First-principles data

[PBEsol] NaCl-type lanthanum monoselenide: mean density of states in a window of roughly ±0.2 eV centred on EF = 0.584 states/eV per atom, mean Fermi speed = 7.019 10⁵ m/s
[HSE06@PBE] Sn2GeSe3 (P-3m1) (remark: doubtful: the step to a band edge, which was taken from another method's bands, may not hold here): computed band gap = 0.00 eV
[optB88-vdW] Pt3Zn3Sb2 (Pmm2, no. 25), at 2 GPa (remark: doubtful: it relaxed to a cell whose proportions differ from the given one's by over 8%): atomic volume = 18.4 Å3/atom
[SevenNet-0 (machine-learned potential)] Li2NbPO6 (R3, no. 146): atomic volume = 10.0 Å3/atom
[optB88-vdW] Ti2W2MoS10, isolated sheet, on the lattice of Nb2W2MoS10 (remark: doubtful: the gap is so narrow that the bands may be crossed or inverted): computed band gap = 0.07 eV
[PBE] Ir2PdNiSi4 (Pm, no. 6): mass per unit volume = 9.639 g cm⁻³, average nearest-neighbor distance ⟨dNN⟩ = 2.392 Å, lattice constant a = 5.372 Å, b-axis length = 3.498 Å, unit-cell parameter c = 6.069 Å, conventional-cell β = 90.43 deg
[LDA] Mg3STe2 (I-4m2, no. 119): computed band gap = 1.84 eV
[LDA] gadolinium aluminate (P3m1, no. 156): atomic volume = 11.7 Å3/atom; vs experiment: GdAlO3 (Pnma): volume = 10.38 Å³/atom (295 K, diffraction)
[optB86b-vdW] TaNb2SbO10 (Pm): hole conductivity effective mass (directional harmonic mean) = 1.764 m₀
[PBEsol] ordered Zr0.5Ti0.5Ge (Pmma, no. 51): mean density of states in a window of roughly ±0.4 eV centred on EF = 0.557 states/eV per atom, maximum zone-centre vibrational frequency of the computational cell = 282.3 cm^-1
[PBEsol] MgNbSc2 (Pmm2, no. 25), at 8 GPa: atomic volume = 19.0 Å3/atom
[MEAM (force field)] MnFe2CoNi8 (Pmm2, no. 25): G_VRH = 85.72 GPa, Young's modulus E in the Hill approximation = 222.8 GPa, Poisson's ratio νH in the Hill approximation = 0.299, polycrystalline longitudinal sound velocity = 5.919 km s⁻¹, speed of sound (shear waves, polycrystal) = 3.167 km s⁻¹, Debye temperature derived from elastic moduli = 469.9 K
[PW91] Si2CGe (P3m1, no. 156), +3% biaxial strain in the (0001) plane, other dimensions held: mean density of states in a window of roughly ±0.2 eV centred on EF = 0.106 states/eV per atom
[MACE-MPA-0 (machine-learned potential)] CdZn4Te5 (I-4m2), +1.5% biaxial strain in the (001) plane: strain energy = 2.057 meV atom⁻¹, mean in-plane normal stress in the tension-positive convention = 0.694 GPa
[PET-OMat-S (machine-learned potential)] CaMnPb2 (I4/mmm, no. 139) (remark: not the ground state): atomic volume = 27.3 Å3/atom
[PBE] ScVC2 (R-3m, no. 166), -2.4% biaxial strain in the (10-10) plane: atomic volume = 10.1 Å3/atom